DFT results

CoZnO2 (P3m1, #156), -0.75% (0001) biaxial strain by PBE (remark: not the ground state) → V/N 12.0 Å³/atom
HfNbTi2O8 (Pmmm, #47) by SevenNet-0 (machine-learned potential) → bulk modulus B0 209 GPa
Co2NiAl3 (P-3m1, #164) by LDA (VWN) → net magnetic moment μ 0.12 μB/atom
Ag2PdCoF7 (Imma, #74) by PBE+U → largest local spin magnetic moment μ_spin 2.770 μB
wurtzite GaN (P63mc), -1.5% biaxial strain in the (0001) plane by vdW-DF2 → V/N 12.3 Å³/atom [experimental value: unstrained GaN (P63mc): volume = 11.52 Å³/atom (diffraction)]
RuFe2Co (P4/mmm, #123) by PBE → computed band gap 0.00 eV
tetragonal potassium niobium oxide, +2.25% biaxial (001) strain at constant perpendicular cell length by PBE → ε∞ (isotropic average) 6.078, directionally averaged long-wavelength refractive index 2.465, linear birefringence (e-ray index minus o-ray index) -0.141 [experimental value: unstrained KNbO3 (Amm2): electronic permittivity = 4.69, refractive index = 2.33 (at 633 nm), size of the birefringence = 0.1478 (single crystal)]
Sc6GaN7 (Immm), +1% biaxial strain in the (001) plane, other dimensions held by SevenNet-l3i5 (machine-learned potential) → strain energy Es 3.329 meV/atom, mean in-plane stress (negative in compression) 4.612 GPa
SrCaSn (Pnma, #62) by PBE → V/N 35.4 Å³/atom [experimental value: volume = 35.12 Å³/atom (diffraction)]
hcp tantalum metal (P6_3/mmc, #194) by PET-OMat-S (machine-learned potential) → V/N 18.8 Å³/atom [experimental value: Ta (P-421m): volume = 18.44 Å³/atom (295 K, diffraction)]
PtNiCu2 (Cm, #8) by PBE (remark: doubtful) → net magnetic moment μ 0.06 μB/atom
TaVN2 (P3m1, #156) by r2SCAN → density of states within about 0.4 eV of the Fermi energy 0.544 states/eV per atom
rock-salt zirconium mononitride (Fm-3m, #225) by r2SCAN+rVV10 (remark: doubtful: it includes the strain energy of another functional's geometry) → E_f -2.07 eV atom⁻¹ [experimental value: formation enthalpy = -366 kJ/mol (cubic)]
ordered MoS1.25Se0.75 (P3m1, #156), +2% biaxial (0001) strain at constant perpendicular cell length by GFN1-xTB (tight binding) (remark: doubtful: it relaxed to a cell whose proportions differ from the given one's by over 8%) → strain energy Es 8.036 meV/atom, mean in-plane stress (negative in compression) 3.309 GPa
In3PBi2 (P3m1) by PBE → V/N 35.8 Å³/atom
rock-salt yttrium monoantimonide by PBE (remark: without LO-TO splitting) → ω_max(Γ) 159 cm^-1
BaScMn4O7 (C2, #5) by PBE+U → V/N 13.9 Å³/atom
Hf3S4Se2 (P-3m1, #164), shear strain of +0.75% between the [0001] and [1-100] directions by HSEsol → computed band gap 0.71 eV
Ca2P (R-3m) by PBE+D3(BJ) → density of states within about 0.2 eV of the Fermi energy 0.686 states/eV per atom, ⟨vF⟩ 2.774 10⁵ m/s
HfW3Si3Ge (Pm, #6) by PBE → V/N 15.3 Å³/atom
ordered FeSe0.5Te0.5 (P4mm, #99) by LDA → computed band gap 0.00 eV
SnGe4Si (Imm2, #44), +2% biaxial (001) strain at constant perpendicular cell length by GFN1-xTB (tight binding) → strain energy Es 9.286 meV/atom, mean in-plane stress (negative in compression) 2.810 GPa
Ge2Sb2S5 (Cm, #8), uniaxially strained by -0.8% along [001] by r2SCAN → cell parameter a 12.21 Å, b 5.478 Å, unit-cell edge length c 8.552 Å, calculated density 4.240 g/cm³, avg. NN distance rNN 2.486 Å, shortest center-to-vertex distance in the Ge coordination polyhedron 2.384 Å
IrRuCl6, freestanding sheet, uniaxial strain of +2% parallel to the shortest primitive vector by PBE → net magnetic moment μ 0.12 μB/atom
CSiO4 (F-43m, #216) by PBEsol → effective mass of electrons 0.63 mₑ
PbCdSeTe (R3m, #160), -1% (0001) biaxial strain by PBE → strain energy Es 1.349 meV/atom, mean in-plane stress (negative in compression) -0.702 GPa
TiTa (Cmmm), -2.4% uniaxial strain along [100] by r2SCAN → V/N 17.5 Å³/atom
ordered Zr1.5Ti0.5O3Se (Pm, #6) by PBE → V/N 15.5 Å³/atom
InSbOF5 (C2/m, #12) by SevenNet-0 (machine-learned potential) → bulk modulus B0 23 GPa
SnCuO2 (P4mm) by rVV10 (remark: doubtful) → unit-cell edge length c 4.158 Å
Pd3NiGe4 (Pm), at 5 GPa by PBE → density of states within about 0.2 eV of the Fermi energy 0.295 states/eV per atom
Fe3Pt4Ni5 (Amm2, #38), +4.5% biaxial (010) strain at constant perpendicular cell length by EAM (force field) → strain energy Es 56.14 meV/atom, mean in-plane stress (negative in compression) 15.07 GPa